Q: What does PET-MAD-S 1.6 (machine-learned potential) give for ordered Cs0.75Rb0.25F (Cmmm) (+1.5% uniaxial strain along [100])?
A: The volume is 26 Å³ per atom.

Task: estimate the LDA result for TaV2MoS6 (R3) (remark: doubtful).
Answer: volume 16 Å³ per atom

Q: What does GGA-PBE give for Hg2ZnTe3 (Imm2) (+2% uniaxial strain along [010])?
A: The volume is 34 Å³ per atom.

Q: What does PET-OMat-S (machine-learned potential) give for Mn3Fe2Ni5 (P4/mmm)?
A: The volume is 12 Å³ per atom.

Q: What does PET-OMAD-S (machine-learned potential) give for Ag2Ge2O3 (R-3m)?
A: The volume is 14 Å³ per atom.

Experiment gives unstrained AgTaO3 (R3c) a volume of 12.10 Å³/atom (diffraction).
Task: estimate the GGA-PBE result for pyrochlore silver tantalate (-1.2% biaxial strain in the (110) plane).
Answer: volume 14 Å³ per atom

Q: What does LDA give for TiIr3O8 (P2/m) (+2% uniaxial strain along [001])?
A: The volume is 10 Å³ per atom.

Q: What does GFN1-xTB (tight binding) give for CSi3 (R3m) (remark: doubtful: it relaxed to a cell whose proportions differ from the given one's by over 8%)?
A: The volume is 16 Å³ per atom.

In experiments on FeAl (Pm-3m), the volume is 12.32 Å³/atom (diffraction).
Task: estimate the GGA-PBEsol result for CsCl-type iron monoaluminide.
Answer: volume 12 Å³ per atom

Experiment gives KRuO4 (I41/a) a volume of 17.03 Å³/atom (diffraction).
Q: What does GGA-PBEsol give for potassium perruthenate (I41/a)?
A: The volume is 17 Å³ per atom.

Task: estimate the optB88-vdW result for MoGe (P6/mmm).
Answer: volume 19 Å³ per atom

Task: estimate the GGA-PBE result for In2Ga5As7 (Cm) (Cm order with 33% unlike pairs).
Answer: volume 25 Å³ per atom